First-principles data

According to linear response in r2SCAN, Nb3Au2 (space group I4/mmm) has a r2SCAN electron-phonon coupling strength of 0.49.
At the linear response in r2SCAN level, TaGeSi (space group P3212) shows a r2SCAN electron-phonon coupling strength of 0.67.
According to linear response in r2SCAN, Ta3Mo (space group Immm) has a r2SCAN electron-phonon coupling strength of 0.56.
According to linear response in r2SCAN, N$_5$ThY$_4$ (space group I4/m) has a r2SCAN electron-phonon coupling strength of 0.27.
At the linear response in r2SCAN level, AuCu3-type ScIn3 (space group Pm-3m) shows a r2SCAN electron-phonon coupling strength of 0.53.
At the linear response in r2SCAN level, hexagonal CW shows a r2SCAN electron-phonon coupling strength of 0.16.
According to linear response in r2SCAN, B$_2$CLaPt$_2$ (space group I4/mmm) has a r2SCAN electron-phonon coupling strength of 0.85.
According to linear response in r2SCAN, HfIrSi (space group Pnma) has a r2SCAN electron-phonon coupling strength of 0.86. When it is measured, the electron–phonon coupling constant is 0.5685 (orthorhombic Co2Si-type, ceramic, by McMillan's formula, McMillan relation with measured Tc and Debye temperature).